Computed values

Calculations on trigonal Hf$_{35}$TlSn$_3$GeC$_{28}$Sb$_{10}$ in P3 with r²SCAN yield a formation energy of -0.89 eV per atom.
With r²SCAN, we obtain for tetragonal Pb$_2$Cu$_2$S$_2$F$_3$ in P4/nmm (remark: the magnetic order is undecided) a largest atomic moment of 0.16 μB, a magnetisation of 0.05 T, a size of the spin polarisation at Fermi level of 50 % and a lead of parallel spins over the best other order of 2 meV per magnetic atom.
Calculations on monoclinic ordered Hf$_{0.5}$Zr$_{0.5}$F$_4$ in C2 with r²SCAN yield a theoretical band gap of 5.71 eV.
Calculations on orthorhombic Sc$_3$HfCN$_4$ in Cmmm with r²SCAN yield a theoretical band gap of 0.30 eV.
With GGA-PBEsol, we obtain for tetragonal BaCu$_2$CdO$_4$ in I$\bar{4}$2m a shear modulus of 45 GPa and a Young's modulus of 121 GPa.
With r²SCAN, we obtain for Y5IrTe4 in C2/m a density of 6.56 g/cm³, an energy above competing phases of 28 meV/atom, a cohesive energy of 5.15 eV/atom and a states at Fermi level of 0.54 per eV per atom.
With the study of adsorption in HSE06+D4 (starting from r²SCAN's structures), we obtain for a monoclinic AgAlGeS$_4$(0 1 0) slab in Pc an adsorption energy of CO by HSE06+D4 of -0.65 eV.
With r²SCAN+rVV10, we obtain for rhombohedral SrCaNCl in R3m a formation energy of -1.81 eV per atom.
Calculations on triclinic HgF$_2$·H$_2$O in P$\bar{1}$ with r²SCAN+rVV10 yield a density of 6.96 g/cm³, an energy above competing phases of 19 meV/atom and a cohesive energy of 3.03 eV/atom.
Calculations on rhombohedral TiTa$_2$B$_6$ in R$\bar{3}$m with r²SCAN yield a density of 9.39 g/cm³, a cohesive energy of 7.26 eV/atom and a states at Fermi level of 0.119 per eV per atom.
Calculations on monoclinic ZrTi$_8$O$_6$ in P2/m with r²SCAN yield a theoretical band gap of 0.00 eV.
Calculations on RbKHfO2(O2) in C2/c with r²SCAN yield a density of 5.06 g/cm³, an energy above competing phases of 50 meV/atom and a cohesive energy of 5.09 eV/atom.
With r²SCAN, we obtain for Sr2NdTaO6 in P21/c a volume of 14.8 Å³ per atom. Experimentally, Sr2NdTaO6 (P21/c) has a volume of 14.67 Å³/atom (diffraction).
With GGA-PBEsol, we obtain for Mg2InTaO6 in R3 a bulk modulus of 161 GPa.
With r²SCAN, we obtain for rhombohedral ordered Cd$_{0.9375}$Zn$_{0.0625}$SeS in R3 a volume of 22.8 Å³ per atom.
Calculations on trigonal Hf$_2$Cd$_2$N in P$\bar{3}$m1 with r²SCAN yield a density of 11.25 g/cm³, an energy above competing phases of -16 meV/atom, a cohesive energy of 4.77 eV/atom and a states at Fermi level of 0.31 per eV per atom.
Calculations on cubic BaTaO$_3$ in Pm$\bar{3}$m (compare: mixture) with BEEF-vdW yield a formation energy in BEEF-vdW of -2.896 eV per atom, a spread of the formation energy over BEEF-vdW's ensemble of 0.313 eV per atom, a spread of the energy above the mixture of its competing phases of 48 meV per atom and a share of the ensemble in which it lies below the mixture of its competing phases of 11 %.
With r²SCAN+rVV10, we obtain for tetragonal GdAgHg$_{22}$Cd$_8$S$_{32}$ in P$\bar{4}$2m a bulk modulus of 61 GPa.
Calculations on Ho2Mn2O7 in Imm2 with r²SCAN+U (remark: 4f levels left out) yield a theoretical least direct gap of 1.79 eV.
With GGA-PBEsol, we obtain for orthorhombic Ru$_2$Ga$_5$Ge in Pnnm a formation energy of -0.29 eV per atom.
Calculations on tetragonal Ni$_5$GaAs in P4/mmm with r²SCAN yield a bulk modulus of 190 GPa.
Calculations on orthorhombic Er$_2$TeSe$_2$ in Immm with HSE (remark: 4f levels left out) yield a theoretical least direct gap of 2.59 eV and a theoretical band gap with spin-orbit coupling of 1.85 eV.
Calculations on trigonal BaBi$_4$Te$_4$ in P$\bar{3}$m1 with r²SCAN+rVV10 yield a magnetic moment of 0.00 μB per atom.
With r²SCAN, we obtain for corundum-type Mg$_4$Ta$_2$O$_9$ in P$\bar{3}$c1 a volume of 10.8 Å³ per atom. Experiment gives it a volume of 10.82 Å³/atom (diffraction).
With r²SCAN, from the Fermi surface, we obtain for rhombohedral Hf$_2$MoAl$_3$ in R$\bar{3}$m a mean plasma frequency of 3.82 eV.
Calculations on orthorhombic Ti$_4$GaGe in Pmma with r²SCAN yield a volume of 15.8 Å³ per atom.
With r²SCAN+rVV10, we obtain for orthorhombic scandium(III) telluride (Sc$_2$Te$_3$) in Fddd a mean surface energy of the equilibrium shape of 0.52 J/m², a share of the equilibrium shape on its main form of face of 43 %, a flatness of the equilibrium shape of 1.16, an elongation of the equilibrium shape of 1.05, a sphericity of the equilibrium shape of 0.86 and a formation energy of a 5 nm particle of -1.307 eV per atom.
Calculations on orthorhombic Cr$_4$GaB$_4$ in Pmmm with r²SCAN yield a largest atomic moment of 3.24 μB, a magnetisation of 0.00 T, a size of the spin polarisation at Fermi level of 0.00 % and a lead of parallel spins over the best other order of -39 meV per magnetic atom.
With r²SCAN, we obtain for monoclinic Zn$_2$Al$_2$Se$_5$ in P2$_1$ a theoretical band gap of 2.50 eV.
With r²SCAN+U, we obtain for triclinic LiMn$_2$(PO$_4$)$_2$·2H$_2$O in P1 a volume of 9.9 Å³ per atom.
Calculations on a tetragonal BaSrCuGaO$_3$Se(0 0 1) slab in P4/nmm with r²SCAN+rVV10 yield a semilocal ionisation energy of 1.82 eV and a semilocal electron affinity of 1.20 eV.
With r²SCAN, we obtain for an orthorhombic LaNiGa(0 1 0) slab in Pnma (spin-restricted) a surface energy of 1.01 J/m².